- YNbO4 (1 0 0) surface in P21, 10.2 Å film: DFT-PBEsol mean distance to the nearest neighbour 1.979 Å, distance between the film's outermost nuclei 9.566 Å, shortest distance between two atoms 1.803 Å
- Si4GeC3 in P-43m, neutral antisite Ge on the Si sublattice, 32-atom cell: SCAN density of states within about 0.4 eV of the Fermi level 0.100 states/eV per atom
- TiO2 in P6222: rigid-ion Morse (force field) volume 19.2 Å³/atom [lab value: TiO2 (P42/mnm): volume = 10.39 Å³/atom (diffraction)]
- AlBN2 in P3m1, neutral H interstitial, under -1% of biaxial strain in the (0001) plane, 36-atom cell: DFT (r2SCAN) net spin moment of the cell 1 μB, largest spin moment on one atom 0.294 μB
- t-Te (0001) surface, 6.0 Å film: DFT-PBEsol mean distance to the nearest neighbour 3.030 Å, distance between the film's outermost nuclei 3.472 Å, shortest distance between two atoms 3.030 Å
- CdTe (1 1 0) surface, 11.7 Å film: HSE06@PBE computed band gap 1.87 eV [lab value: bulk CdTe (zinc blende, F-43m): band gap = 1.47 eV (298 K)]
- Al2O3 in R3m: PET-OMAD-S (machine-learned potential) volume 9.1 Å³/atom [lab value: Al2O3 (R-3c): volume = 8.47 Å³/atom (diffraction)]
- ZrTiCS (11-20) surface in R3m, 8.4 Å film: vdW-DF-cx density of states within about 0.2 eV of the Fermi level 0.514 states/eV per atom
- TaNbSi4 in P2, Al substituting for Si (site 1 of 8), 4.17% Al: DFT (r2SCAN) density of states within about 0.4 eV of the Fermi level 0.289 states/eV per atom
- MoTiC2 in P-6m2: DFT (r2SCAN) density of states within about 0.2 eV of the Fermi level 0.386 states/eV per atom, mean Fermi velocity 5.979 10⁵ m/s
- WC-type NbN (11-20) surface in P-6m2, 4.4 Å film: DFT (r2SCAN) density of states within about 0.2 eV of the Fermi level 0.798 states/eV per atom
- In5P2As2Sb in I-4m2: DFT (LDA) volume 27.5 Å³/atom
- Ru2N (11-20) surface in R-3m, 5.5 Å film: DFT-PBE mean distance to the nearest neighbour 1.881 Å, distance between the film's outermost nuclei 6.130 Å, shortest distance between two atoms 1.820 Å
- Pt5S4Se6 in P1, neutral Pt vacancy (site 4 of 5), 30-atom cell, from the pure elements: PBE+D3(BJ) formation energy 2.90 eV
- alpha-SnS: HSE06@PBE computed band gap 1.30 eV [lab value: band gap = 1.06 eV (single crystal, XPS and inverse photoemission)]
- PtAgCu2 in Pmm2: EAM (force field) bulk modulus 130 GPa
- GaAl7As4Sb4 in Cm, Cd-for-Al substitution (site 3 of 7), 7.14% Cd: DFT (r2SCAN) lattice constant a 28.72 Å, lattice constant b 4.138 Å, lattice constant c 7.295 Å, mean distance from the doped site to its 4 nearest neighbours 2.697 Å, change in volume per atom 0.793 %
- CoAl2O4 spinel, Ag-for-Co substitution, 1 in 8: DFT-PBEsol (remark: doubtful: the moment doesn't fit the electron count, so bands are partly filled on this k-mesh) net spin moment of the cell 2.812 μB, largest spin moment on one atom 2.381 μB
- TaS2, neutral S vacancy in a sheet, 36-atom cell: WC (remark: doubtful) density of states within about 0.4 eV of the Fermi level 0.458 states/eV per atom
- rock-salt NbC in Fm-3m: DFT-PBEsol density of states within about 0.2 eV of the Fermi level 0.371 states/eV per atom, mean Fermi velocity 8.042 10⁵ m/s
- stishovite (SiO2), (1 0 0) surface, 8.4 Å film: HSE06@PBE ionization potential 10.06 eV [lab value: SiO2 (amorphous): ionisation energy = 9.4 eV]
- ZnGeAsP in I212121: DFT (r2SCAN) volume 21.2 Å³/atom
- CoFe in R-3m, (11-20) surface, 5.1 Å film: DFT (LDA) magnetic moment 2.21 μB/atom
- ZnSnBr6 in R3: PET-OMAD-S+D3(BJ) (machine-learned potential) volume 26.9 Å³/atom